First-principles data

- L12 AlCu<sub>3</sub>, at a pressure of 3 GPa: DFT (LDA) calculated electronic band gap 0.00 eV
- MgV<sub>2</sub>Br<sub>6</sub> (C2/m): HISS (remark: not the ground state) calculated electronic band gap 5.19 eV
- ordered In<sub>0.25</sub>Ga<sub>0.75</sub>Sb (P-43m): evGW@r2SCAN calculated electronic band gap 0.58 eV [experiment: In0.25Ga0.75Sb (alloy, F-43m): band gap = 0.5 eV (polycrystal, 300 K, electrical and optical)]
- Ag<sub>2</sub>GeTe<sub>2</sub>S (Cmc2<sub>1</sub>), at a pressure of 1 GPa: B1WC calculated electronic band gap 0.78 eV
- SrRu<sub>2</sub>O<sub>6</sub> (P-31m): HISS calculated electronic band gap 0.00 eV [experiment: band gap = 0.4 eV (single crystal, 10 K, Ru L3 RIXS)]
- Ag<sub>2</sub>YBiTe<sub>4</sub> (P2/m), lattice parameters set to Na<sub>2</sub>YBiTe<sub>4</sub> values: v2-sregTM calculated electronic band gap 0.27 eV
- Mo<sub>2</sub>CuNi (Pmm2), lattice parameters set to Mo<sub>2</sub>IrNi values: DFT-HSE06 calculated electronic band gap 0.00 eV
- lithium peroxide (P-6m2), sheared by +1.5% between the [0001] and [11-20] axes: r2SCAN0 calculated electronic band gap 5.28 eV [experiment: unstrained LiO (P63/mmc): optical gap = 3.0 eV (powder, 295 K, UV/Vis diffuse reflectance)]